DFT results

Crystal	Symmetry	Case	Theory	Remark	Volume [Å³ per atom]	lab value
B2 RuTi	Pm-3m	-	PBE	-	14.6	volume = 14.42 Å³/atom (diffraction)
TaHfCSi	R3m	-	PBE	-	14.9	-
Zr2SnBaO6	Pmm2	-	SevenNet-0 (machine-learned potential)	-	15.4	-
GaBiSeTe2	R3m	-	PBE+D3(BJ)	-	28.2	-
Y2CaSe4	Fd-3m	-	PBEsol	-	29.8	-
AgNiCu2	Cm	-	PBE	-	13.3	-
Ti2ZrNbSi4	Pmmm	+1.6% uniaxial strain along [001]	PBEsol	-	15.4	-
Cs2Se	P6_3/mmc	at 0.5 GPa	PBE	-	42.0	-
In3Au3N2P2	P4mm	-	PBEsol	-	18.7	-
AlCuPt	F-43m	-	r2SCAN	-	16.5	-
CdI2-type FeBr2	-	-	rev-vdW-DF2	-	24.3	volume = 25.63 Å³/atom (293 K, diffraction)
Sr3La3Ga2O10	Fmm2	-	MACE-MPA-0 (machine-learned potential)	-	14.9	-
tetragonal TiPbO3	P4mm	-	MS2	doubtful: it relaxed to a cell whose proportions differ from the given one's by over 8%	12.3	volume = 12.66 Å³/atom (90 K, diffraction)
Mn2Fe2Co	Cm	+2.4% biaxial strain in the (001) plane	MEAM (force field)	-	12.0	-
ordered Hf0.25Zr0.25Ti0.5Se2	P2/m	-	optB88-vdW	-	24.3	-
GaB4N5	R3m	+2% biaxial strain in the (10-10) plane	PET-OMat-S (machine-learned potential)	-	7.2	-